Benchmark for C4H6N3NaO6 (P21/c)

Volume
- measured: 10.50 Å³/atom (293 K, diffraction)
- calculated, r2SCAN+rVV10: 9.93 Å³/atom